{"formula": "D022 TiAl3", "sg": "I4/mmm", "case": "-1.6% uniaxial strain along [110]", "xc": "DFT (LDA)", "remark": "without LO-TO splitting", "highest-frequency Γ mode without LO–TO splitting [cm^-1]": 382}
{"formula": "Cd5CoO6", "sg": "P3m1", "xc": "CHGNet 0.3.0 (machine-learned potential)", "remark": "without LO-TO splitting", "highest-frequency Γ mode without LO–TO splitting [cm^-1]": 439}
{"formula": "L12 Ni3Fe", "sg": "Pm-3m", "xc": "DFT-PBEsol", "net magnetization [μB per atom]": 1.16, "observed": "saturation moment per atom = 1.183 μB (magnetic induction)"}
{"formula": "VY2PO8", "sg": "I-4m2", "case": "(001)-plane biaxial strain: -2%", "xc": "DFT-PBEsol", "ΔE vs. the undeformed cell [meV per atom]": 8.779, "average in-plane stress (tensile positive) [GPa]": -5.495}
{"formula": "CdCl2", "sg": "Fm-3m", "xc": "PBE+D3(BJ)", "lowest optical-branch frequency at the BZ center (negative for an imaginary mode) [cm^-1]": 94.09, "mean high-frequency relative permittivity": 4.337, "long-wavelength index of refraction (isotropic average)": 2.083, "double refraction (ne − no)": 0.000, "observed": "CdCl2 (R-3m): refractive index = 1.85 (at 589 nm, middle principal value)"}
{"formula": "antiperovskite ZnNi3N", "xc": "BLYP", "formation energy [eV/atom]": -0.21}
{"formula": "ScGa4Al3N8", "sg": "Pm", "case": "-2% uniaxial strain along [100]", "xc": "mBJ", "theoretical Eg (direct) [eV]": 3.731}
{"formula": "tetragonal LaC2", "xc": "DFT-r2SCAN", "remark": "without LO-TO splitting", "highest-frequency Γ mode without LO–TO splitting [cm^-1]": 1685}